DFT results

According to r²SCAN, K5Sr2Bi3 in I4/mmm has a calculated direct gap Eg,dir of 0.430 eV.
At the LDA level, ordered Ge₁.₅Sn₁.₅N₄ in P6̄, no. 174 (+2.4% biaxial strain in the (0001) plane, other dimensions held) (remark: doubtful: the gap is so narrow that the bands may be crossed or inverted) shows a calculated direct gap Eg,dir of 0.072 eV.
At the PBE0@PBE level, CsTlPb₂F₆ in R3, no. 146 (+1% biaxial strain in the (0001) plane) shows a calculated direct gap Eg,dir of 5.943 eV.
According to GLLB-SC, α-LiH₂N has a calculated direct gap Eg,dir of 6.537 eV.
According to PBE0, ScTaO₄ in Pc, no. 7 has a calculated direct gap Eg,dir of 5.363 eV.
According to r²SCAN, ScNbO₄ in P2₁, no. 4 (on the lattice of YNbO4) has a calculated direct gap Eg,dir of 3.253 eV. Experiment gives unstrained ScNbO4 (monoclinic wolframite-type, P2/c) a band gap of 4.8 eV (powder, UV-vis diffuse reflectance).
According to HSE06@PBE, SnGeSi4N8 in Pm has a calculated direct gap Eg,dir of 4.193 eV.
According to PBE0@PBE, ordered Sn₀.₂₅Si₀.₇₅O₂ in Immm, no. 71 has a calculated direct gap Eg,dir of 6.312 eV.
At the PBE0@PBE level, ordered Ge₀.₅Si₀.₅O₂ in Cmmm, no. 65 (at 3 GPa) shows a calculated direct gap Eg,dir of 5.968 eV.
At the PBEsol level, ordered Al₀.₂₅In₀.₇₅P₀.₅As₀.₅ in Pm, no. 6 shows a calculated direct gap Eg,dir of 0.470 eV.
At the PBEsol level, cubic KAlO₂ (on the lattice of RbAlO2) shows a calculated direct gap Eg,dir of 2.880 eV.
At the HSE03 level, Ba₃ZrTi₂O₉ in P4/mmm, no. 123 shows a calculated direct gap Eg,dir of 3.151 eV.
At the LDA (VWN) level, a sheet of WS2 (+3% biaxial strain in its plane) shows a calculated direct gap Eg,dir of 1.593 eV.
According to PBEsol, Sc₂Y₃B₃N₈ in Pm, no. 6 has a calculated direct gap Eg,dir of 0.946 eV.
According to PBE, ZrSi₅N₈ in Pm, no. 6 (-1.6% biaxial strain in the (100) plane) has a calculated direct gap Eg,dir of 2.595 eV.
At the WC level, Ta₂O₅ in Cmmm, no. 65 shows a calculated direct gap Eg,dir of 2.752 eV. In the lab, Ta2O5 (Amm2) shows a band gap of 4.0 eV (powder, diffuse reflectance).
At the HSE06@PBE level, HfZrO4 in Pc shows a calculated direct gap Eg,dir of 6.251 eV.
At the PBEsol level, stannite Cu₂ZnSnS₄ (+1.5% shear strain between [110] and [001]) (remark: doubtful: the gap is so narrow that the bands may be crossed or inverted) shows a calculated direct gap Eg,dir of 0.089 eV.
At the r²SCAN level, CaPbTi₂O₆ in P4mm, no. 99 shows a calculated direct gap Eg,dir of 2.711 eV.
According to PBE+D3(BJ), CdSeO₄ in Cmcm, no. 63 has a calculated direct gap Eg,dir of 1.918 eV.
According to r²SCAN, LiLaW2O8 in I-4 (-3% biaxial strain in the (001) plane) has a calculated direct gap Eg,dir of 4.464 eV.
According to BLYP, ScAlO₃ perovskite in Pnma, no. 62 (+1.2% biaxial strain in the (001) plane) has a calculated direct gap Eg,dir of 4.701 eV.
At the GW (G0W0@PBEsol) level, AlSb in F4̄3m, no. 216 (+1.6% uniaxial strain along [110]) shows a calculated direct gap Eg,dir of 1.897 eV. As measured, unstrained AlSb (F-43m) has a smallest direct gap of 2.3 eV.
According to HSE06, Mo₂WO₉ in P3̄m1, no. 164 (at 7.5 GPa) has a calculated direct gap Eg,dir of 1.347 eV.